First-principles data

Compound & Space group & System & Functional & Atomic volume [A^3/atom] & measured \\
\hline
KFeCl3 & Pnma, #62 & ε_biax = -0.75% in the (010) plane & GGA-PBEsol & 22 & unstrained KFeCl3 (Pnma): volume 23.71 Å³/atom (diffraction) \\
Rh2Cu3Al3 & P-6m2, #187 & - & SevenNet-l3i5 (machine-learned potential) & 15 & - \\
MgSnAs2 & R3m, #160 & - & GGA-PBE & 29 & - \\
Li4CoF7 & F-43m, #216 & - & GGA-PBE & 12 & - \\
B2 WMo & Pm-3m & - & revTPSS & 16 & - \\
Ru2CoNiSi8 & Cm & -2% uniaxial strain along [001] & GGA-PBEsol & 13 & - \\
Fe8Co7Ni & P4/mmm, #123 & ε_biax = -1% in the (001) plane & MEAM (force field) & 12 & - \\
Li2SnTeO6 & R3, #146 & - & GGA-PBE & 11 & Li2SnTeO6 (Pnn2): volume 10.89 Å³/atom (diffraction) \\
Cs2AgYBr6 & P4/mmm, #123 & P4/mmm configuration, 67% heteroatomic pairs & PET-OMAD-S (machine-learned potential) & 34 & - \\
W7Mo & C2/m & - & PET-OMat-S (machine-learned potential) & 16 & - \\
LaThW2B8 & Amm2 & - & GGA-PBEsol & 11 & - \\
InGaAlP3 & P3m1, #156 & - & GGA-PBEsol & 22 & - \\
CaTiO2Se & P4/mmm, #123 & - & MACE-MPA-0 (machine-learned potential) & 16 & - \\
Pb8S7Se & P2/m & - & GGA-PBEsol & 26 & - \\
Ti2Ru2AsP & P-6 & - & MACE-MPA-0 (machine-learned potential) & 14 & - \\
Sn2HfRuO6 & I4/m, #87 & - & MACE-MPA-0 (machine-learned potential) & 13 & - \\
ScInTe3 & P3m1, #156 & - & r²SCAN+D3(BJ) & 35 & - \\
BaMnSb2 & I4/mmm, #139 & ε_[110] = +0.75%, uniaxial & SevenNet-0 (machine-learned potential) & 31 & unstrained BaMnSb2 (I4/mmm): volume 31.22 Å³/atom (diffraction) \\
B2 indium antimonide & - & - & GGA-PBEsol & 26 & InSb (F-43m): volume 34.12 Å³/atom (diffraction) \\
Ti2InCN2 & Cm, #8 & ε_[100] = +2%, uniaxial & PET-OMat-S (machine-learned potential) & 11 & - \\
K2NiF4-type Ca2SiO4 & I4/mmm & +1% biaxial strain in the (110) plane & r²SCAN & 11 & unstrained Ca2SiO4 (P21/c): volume 14.02 Å³/atom (298 K, diffraction) \\
BVO4 & I-4, #82 & - & GGA-PBEsol & 15 & - \\
Rb2CuSbCl6 & P-3m1, #164 & P = 4.5 GPa & GGA-PBEsol & 23 & - \\
Li2YTe2F & Cmmm, #65 & - & MACE-MPA-0 (machine-learned potential) & 28 & - \\
KCdCl3 & Pm-3m & - & PET-OMAD-S (machine-learned potential) & 27 & - \\
AlB2-type VB2 & P6/mmm & -2% biaxial strain in the (0001) plane & GGA-PBE & 8 & unstrained VB2 (P6/mmm): volume 7.93 Å³/atom (295 K, diffraction) \\
ordered Sn0.125Si0.375Ge0.5 & P-43m, #215 & ε_biax = -1.5% in the (111) plane & CHGNet 0.3.0 (machine-learned potential) & 24 & - \\
KNaMn2F7 & Imma & - & PBE+U & 15 & - \\
NaInCl4 & R-3m & at 3 GPa & PBE+D3(BJ) & 22 & - \\
BaPbTi2O6 & P4/mmm, #123 & - & MACE-MPA-0 (machine-learned potential) & 13 & - \\
Hg2Cd2SeSTe2 & Pmm2, #25 & ε_biax = +0.5% in the (001) plane & DFT-LDA & 30 & - \\
AlPO4 (aluminum phosphate) & P21, #4 & ε_biax = +3% in the (010) plane & GGA-PBE & 17 & unstrained AlPO4 (P3121): volume 12.89 Å³/atom (diffraction) \\